Computed values

With rev-vdW-DF2, we obtain for SnMgO₂ (P4mm, tetragonal) an a-axis length of 3.868 angstrom, a lattice parameter c of 4.799 angstrom, a density of 4.047 g/cc and an average nearest-neighbor distance of 2.056 angstrom. With PET-MAD-S 1.6 (machine-learned potential), we obtain for Li₂GeWTe₆ (R3, rhombohedral) a lowest zone-center optical phonon frequency (negative if imaginary) of 19.39 1/cm. Calculations on CdSn₂CuO₄ (P4mm, tetragonal) (pressure: 2 GPa) with rev-vdW-DF2 (remark: doubtful) yield a DOS near E_F (about ±0.2 eV) of 0.132 states/eV per atom. Calculations on YbPbTe₂ (R3̄m, rhombohedral) (at the lattice parameters of EuPbTe₂) with DFT (PBE) yield an average nearest-neighbor distance of 3.268 angstrom and an average Yb-site bond length (6 nearest neighbors) of 3.245 angstrom. With DFT (PBE), we obtain for CoPtPdMn (Pmmm, orthorhombic) (-2.4% [010] uniaxial strain, lateral dimensions fixed) a computed band-gap energy of 0.00 eV. With DFT (PBE), we obtain for Ag₄HfSe₂S₂ (P4̄2₁m, tetragonal) (remark: doubtful: it includes the strain energy of another functional's geometry) a formation energy from the elements of -0.48 eV per atom. With DFT (PBEsol), we obtain for ordered Sc₀.₂₅Al₀.₇₅N (Cm, monoclinic) (remark: doubtful: it includes the strain energy of another functional's geometry) a formation energy from the elements of -1.50 eV per atom. With DFT (PBE), we obtain for PtPdSi (F4̄3m, cubic) (at the lattice parameters of PtNiSi) an average nearest-neighbor distance of 2.401 angstrom and an average Pd-site bond length (4 nearest neighbors) of 2.401 angstrom. With PET-OMat-S (machine-learned potential), we obtain for NiPd3 (Pm-3m) (remark: without LO-TO splitting) a highest optical phonon frequency at Γ of 222 1/cm. With DFT (PBEsol), we obtain for Hg₂SbI (P3m1, trigonal) a computed band-gap energy of 0.00 eV. With DFT (PBEsol), we obtain for ordered Ba₀.₅Sr₀.₅TiO₃ (Fm3̄m, cubic) a V/N of 12.3 A^3/atom. With DFT-LDA, we obtain for ordered Ge₀.₂₅Si₀.₇₅ (P2/m, monoclinic) (ε_[100] = -0.5%, uniaxial) (remark: doubtful: the gap is so narrow that the bands may be crossed or inverted) a computed minimum direct band gap of 0.341 eV. With DFT (PBEsol), we obtain for PbSi₂C₃ (P6₃mc, hexagonal) (-1.5% biaxial strain parallel to (112̄0)) (remark: doubtful: the gap is so narrow that the bands may be inverted) an average electron effective mass of 0.50 m_0. Calculations on alpha-Mg₃Bi₂ (P3̄m1, trigonal) with DFT-LDA yield a bulk elastic modulus of 43 GPa. As measured, it has a bulk modulus of 37 GPa (trigonal CaAl2Si2-type, 300 K, equation of state fit to powder XRD). Calculations on InB₇P₈ (Pmm2, orthorhombic) (pressure: 6 GPa) with r²SCAN+D3(BJ) yield an a-axis length of 3.227 angstrom, a unit-cell parameter b of 6.421 angstrom, a lattice parameter c of 11.58 angstrom, a density of 3.034 g/cc, an average nearest-neighbor distance of 1.859 angstrom and a distance from boron to the closest atom in its first coordination shell of 1.753 angstrom. Calculations on B₆N₅P (P6̄m2, hexagonal) (pressure: 4 GPa) with r²SCAN+D3(BJ) yield an a-axis length of 2.635 angstrom, a lattice parameter c of 18.71 angstrom, a density of 2.448 g/cc, an average nearest-neighbor distance of 1.521 angstrom, a distance from boron to the closest atom in its first coordination shell of 1.521 angstrom and a first-shell B bond distance (max.) of 1.521 angstrom. Calculations on LiCaAgAl (F4̄3m, cubic) (pressure: 2.5 GPa) with DFT (PBE) yield a DOS near E_F (about ±0.2 eV) of 0.555 states/eV per atom and a mean carrier speed at the Fermi energy of 4.691 10⁵ m/s. With EAM (force field), we obtain for NiPtAg₆Cu₈ (Pm, monoclinic) (-1.2% biaxial strain parallel to (010)) an energy relative to the unstrained structure of 2.244 meV per atom and an average in-plane stress (tensile positive) of -2.123 GPa. With DFT (PBEsol), we obtain for GeSc₂Te₄ (I4̄m2, tetragonal) (remark: doubtful: the gap is so narrow that the bands may be crossed or inverted) a computed minimum direct band gap of 0.056 eV. With r2SCAN meta-GGA, we obtain for HfNb₃N₄ (Imm2, orthorhombic) (+2% biaxial strain parallel to (100)) an a-axis length of 2.968 angstrom, a unit-cell parameter b of 11.32 angstrom, a lattice parameter c of 5.316 angstrom, a density of 9.545 g/cc, an average nearest-neighbor distance of 2.226 angstrom and a distance from hafnium to the closest atom in its first coordination shell of 2.257 angstrom. Calculations on Sr₂SnS₄ (Ama2, orthorhombic) with HSE06@PBE yield a computed minimum direct band gap of 3.566 eV. With DFT (PBEsol), we obtain for PtCoNi2B2 (Fmm2) a DOS near E_F (about ±0.2 eV) of 0.622 states/eV per atom, a spin polarisation in the vicinity of the Fermi level of -8.44 % and a largest single-site spin moment (m_max) of 0.807 Bohr magnetons. Calculations on ordered Ge₀.₅Si₀.₅O₂ (Cmmm, orthorhombic) (ε_[010] = +1%, uniaxial) with PET-OMat-S (machine-learned potential) yield a V/N of 8.9 A^3/atom. Calculations on Au (Fm3̄m, cubic) with RPBE yield a DOS near E_F (about ±0.2 eV) of 0.297 states/eV per atom, a mean carrier speed at the Fermi energy of 13.16 10⁵ m/s, an isotropic shear modulus μ (Hill approximation) of 15.76 GPa, an E_VRH of 45.33 GPa, a stiffness matrix element C11 of 134.2 GPa and a stiffness matrix element C12 of 115.1 GPa. As measured, Au (Fm-3m) has a shear modulus of 27 GPa (polycrystal, pure, annealed), a Young's modulus of 78 GPa (293 K), a C11 of 190 GPa (fcc, 298 K) and a C12 of 157 GPa (fcc).